PBE gives CoNiTe2 (P-3m1) (+2% uniaxial strain along [0001], other dimensions held) (remark: without LO-TO splitting) a top zone-centre optical mode of 182 cm^-1. r2SCAN predicts that HfTi2SiO8 (Pmmm, orthorhombic) (under 5 GPa pressure) has an orientationally averaged effective hole mass (harmonic average) of 2.194 m0. PBE predicts that a sheet of ordered WS0.5Se1.5 has an average nearest-neighbor distance of 2.525 Å, a vertical height h between the lowest and highest atoms of 3.842 Å, a lattice parameter a of 3.280 Å, a lattice parameter b of 11.71 Å and an average nearest-neighbor distance at the 6-coordinate W site of 2.553 Å. r2SCAN gives ordered Mg0.375Zn0.625Te (Pmm2, orthorhombic) (Pmm2-ordered, unlike-pair fraction 58%) a cell volume per atom of 30.4 A^3/atom. PBEsol predicts that ordered Ga0.5Al0.5Sb0.25As0.75 (Fmm2, orthorhombic) (strained +5.4% in shear between [001] and [010]) has an average electron effective mass of 0.13 m0. PBE predicts that IrCuGa6 (P-6m2, hexagonal) has a mean density of states in a window of roughly ±0.2 eV centred on E_F of 0.391 states/eV per atom. PBE gives InAlN2 (Cm) an average electron effective mass of 0.15 m0. PBE gives a sheet of ordered W0.5Mo0.5S2 (-0.75% in-plane uniaxial strain perpendicular to the shortest lattice vector) a valence band maximum below the vacuum level of 5.79 eV. PBEsol predicts that K4PI (R-3m) (remark: doubtful: differences from other cells or methods may come from unequal k-meshes, smearings or other settings) has an incompressibility of 10 GPa. r2SCAN predicts that NbSiC2 (P3m1, trigonal) (uniaxially strained by -1.2% along [0001]) has a mean density of states in a window of roughly ±0.4 eV centred on E_F of 0.200 states/eV per atom, an E(ε) − E(0) of 2.302 meV per atom and a uniaxial stress σ (positive in tension) of -4.703 GPa. PBE predicts that TaCo6Ge6 (P6/mmm) (+2% uniaxial strain along [1-100]) has a mean density of states in a window of roughly ±0.4 eV centred on E_F of 0.785 states/eV per atom, an E(ε) − E(0) of 3.991 meV per atom and a uniaxial stress σ (positive in tension) of 4.868 GPa. PBE+D3(BJ) gives ordered In0.5Ga0.5Bi (P-4m2, tetragonal) (remark: doubtful) a mean density of states in a window of roughly ±0.2 eV centred on E_F of 0.098 states/eV per atom. PET-OMat-S (machine-learned potential) predicts that Rb2PtF6 (P-3m1, trigonal) (strained +0.75% in shear between [11-20] and [1-100]) has an E(ε) − E(0) of 0.035 meV per atom and a shearing stress of 0.088 GPa. PET-MAD-S 1.6 (machine-learned potential) predicts that ZrO2 (P42/nmc) (+2% uniaxial strain along [110]) has a cell volume per atom of 11.5 A^3/atom. Experimentally, unstrained ZrO2 (P42/nmc) has a volume of 11.13 Å³/atom (diffraction). LDA predicts that ordered ZnS0.8Te0.2 (I-4m2, tetragonal) ((001) plane strained biaxially by -1.5%) has a cell volume per atom of 20.0 A^3/atom. HSE06 predicts that a sheet of WSSe (uniaxially strained by -0.75% along a shortest lattice vector) (remark: doubtful: the step to a band edge, which was taken from another method's bands, may not hold here) has a conduction band minimum below the vacuum level of 3.05 eV.